Simulation summary

Ga₂TeSe (space group P3m1, No. 156) by r2SCAN+D3(BJ) => me* 0.12 mₑ
HfSe₂ (space group P2₁/c, No. 14), (001) surface, 13.2 Å thick film by HSE06@PBE => theoretical Eg (direct) 1.905 eV [lab value: bulk HfSe2 (1T, P-3m1): smallest direct gap = 2.02 eV (reflectivity)]
β-Si₃N₄, neutral N vacancy (site 2 of 2), 28 atoms per supercell by GGA-PBEsol (remark: doubtful) => net μ_spin per cell 0.277 μ_B, maximum spin magnetic moment on a single atom 0.040 μ_B
CuO (space group P4₂/mmc, No. 131), (101) surface, 7.7 Å thick film by PW91 => γ_surf 0.83 J/m^2
P, substitutional Ge dopant in a sheet, site fraction 1/32 by GGA-PBEsol => net μ_spin per cell 1 μ_B, maximum spin magnetic moment on a single atom 0.126 μ_B
In₈N₇As (space group Cm, No. 8), Zn on the In site (site 8 of 8), doped with 12.5% zinc by r²SCAN (remark: doubtful) => D(E) averaged from about 0.4 eV below to about 0.4 eV above EF 0.150 states/eV per atom
InGaAlN₃ (space group P3m1, No. 156), (112̄0) surface, 6.5 Å thick film by vdW-DF2 => electron affinity 4.52 eV
Au, (111) surface, 11.8 Å thick film by r2SCAN+D3(BJ) => D(E) averaged from about 0.2 eV below to about 0.2 eV above EF 0.288 states/eV per atom
Ga₈AlInAs₁₀ (space group P4̄, No. 81) by GGA-PBEsol => density 5.123 g/cc, average distance from each atom to its closest neighbor 2.470 Å, lattice constant a 9.054 Å, c-axis lattice parameter 5.728 Å, average distance from Al to its 4 nearest neighbors 2.473 Å, average distance from In to its 4 nearest neighbors 2.601 Å
GeAsSe (space group Pnna) by r2SCAN+D3(BJ) => theoretical electronic band gap 1.88 eV
Sb, (11-20) film, about 9 Å thick, with Bi for the outermost Sb by PW91 => theoretical electronic band gap 0.00 eV
Sc₂Ni₂In (space group P4/mbm, No. 127), (100) surface, 3.5 Å thick film by GGA-PBE => theoretical electronic band gap 0.00 eV
SiSn (space group I4̄m2, No. 119), B on the Si site (next to 4 Si), doped with 16.7% boron by PBEsol+D3 => D(E) averaged from about 0.4 eV below to about 0.4 eV above EF 0.214 states/eV per atom
C14 MgZn₂, Au on the Mg site, site fraction 1/12 by PET-MAD-S 1.6 (machine-learned potential) => substitution energy E_sub -0.07 eV
ThIrGa (space group P31m), Ag substituting for Ir (next to 3 Ga and 6 Th), 1 in 9 by r²SCAN => lattice constant a 7.251 Å, c-axis lattice parameter 4.108 Å, ⟨d⟩ from the doped site to its 9 NNs 3.012 Å, relative variation of the volume per atom 1.171 %
MgZnRh4O8 (space group F-43m) by revPBE => mh* (harmonic average over directions) 2.450 mₑ
HfTaCN (space group R3m), (11-20) surface, 4.7 Å film by GGA-PBEsol => work function Φ 3.93 eV
FePtNi₂ (space group Pmmm, No. 47), (110) surface, 4.1 Å thick film by vdW-DF-cx => work function Φ 5.04 eV
HfZrN₂ (space group P6̄m2, No. 187), O on the N site, doped with 12.5% oxygen and biaxially strained by -1.2% in the (0001) plane by DFT-LDA => D(E) averaged from about 0.4 eV below to about 0.4 eV above EF 0.284 states/eV per atom
Ga₂AlAs₃ (space group Imm2, No. 44), Sn on the As site (next to 1 Al and 3 Ga), 1-in-15 doping, with +0.75% equibiaxial strain parallel to (001) by DFT-LDA (remark: doubtful: it includes the strain energy of another functional's geometry) => substitution energy E_sub 1.62 eV
B₆As (space group R3̄m, No. 166), Se on the As site, site fraction 1/4 by r²SCAN (remark: doubtful) => net μ_spin per cell 0.970 μ_B
Ba₂LaNbO₆ (space group C2/m, No. 12), neutral La vacancy, pure-element reservoirs, 40-atom supercell by MACE-MPA-0 (machine-learned potential) => ΔEf 10.58 eV
Lu₄NiCd (space group F4̄3m, No. 216), neutral Cd vacancy, 24 atoms per supercell by GGA-PBE => theoretical HOMO-LUMO gap 0.000 eV
GaAs, (110) surface, 12.1 Å thick film by LAK => theoretical Eg (direct) 1.665 eV [lab value: bulk GaAs (sphalerite, F-43m): band gap = 1.42 eV (298 K)]